{"compound": "Mn₂CaNP", "space_group": "Cmcm", "system": "(100) slab, 3.6 Å film", "method": "GGA-PBEsol", "calculated energy gap [eV]": 0.00}
{"compound": "SnRbCl₃", "space_group": "P2₁/m", "system": "(100) slab, 5.5 Å film", "method": "HSEsol", "calculated energy gap [eV]": 4.46}
{"compound": "rock-salt InAs", "space_group": "Fm-3m", "system": "(001) surface, 11.3 Å film", "method": "rMGGAC", "calculated energy gap [eV]": 0.00, "observed": "bulk InAs (F-43m): band gap 0.36 eV (300 K)"}
{"compound": "fluorite-type HgF₂", "system": "(110) slab, 21.5 Å film", "method": "HSE", "calculated energy gap [eV]": 2.78}
{"compound": "C40 TaSi₂", "space_group": "P6₄22", "system": "(11-20) slab, 3.2 Å film", "method": "HSEsol", "calculated energy gap [eV]": 0.00, "observed": "bulk TaSi2 (P6422): band gap 0 eV (a metal, no gap)"}
{"compound": "LiCN", "space_group": "Pnma", "system": "(010) slab, 9.1 Å film", "method": "GGA-PBEsol", "calculated energy gap [eV]": 5.66}
{"compound": "SnAu₂Sb", "space_group": "R-3m", "system": "(11-20) slab, 4.1 Å film", "method": "HSE", "calculated energy gap [eV]": 0.00}
{"compound": "Ti₂HfSb", "system": "(001) slab, about 8 Å thick (on the ordered crystal's own axes), with Nb for the outermost Ti", "method": "HISS", "calculated energy gap [eV]": 0.00}
{"compound": "AlGaPSb", "space_group": "Cm", "system": "(010) slab, 4.1 Å film", "method": "r²SCAN", "calculated energy gap [eV]": 1.89}
{"compound": "HgAg₂SiS₃Te", "space_group": "Cm", "system": "(010) slab, 4.0 Å film", "method": "HSE", "calculated energy gap [eV]": 2.42}
{"compound": "Fr2NbBr6", "space_group": "Fm-3m", "system": "(111) surface, 12.4 Å film", "method": "r2SCAN+SOC", "calculated energy gap [eV]": 0.00}
{"compound": "PtTe", "system": "(101) slab, about 14 Å thick, with Se for the outermost Te", "method": "BEEF-vdW", "remark": "doubtful: the gap is so narrow that the bands may be crossed or inverted", "calculated energy gap [eV]": 0.06}
{"compound": "half-Heusler PtYbSb", "system": "(110) slab, 6.9 Å film", "method": "HSE", "calculated energy gap [eV]": 0.00}
{"compound": "HgCdTe₂", "space_group": "Pnma", "system": "(100) slab, 11.6 Å film", "method": "r²SCAN", "calculated energy gap [eV]": 1.12}
{"compound": "ZrLa₂CaO₆", "space_group": "R-3", "method": "HISS+SOC", "calculated energy gap [eV]": 6.70}
{"compound": "Fe₁₀Si", "space_group": "C2/m", "method": "GGA-PBEsol", "calculated energy gap [eV]": 0.00}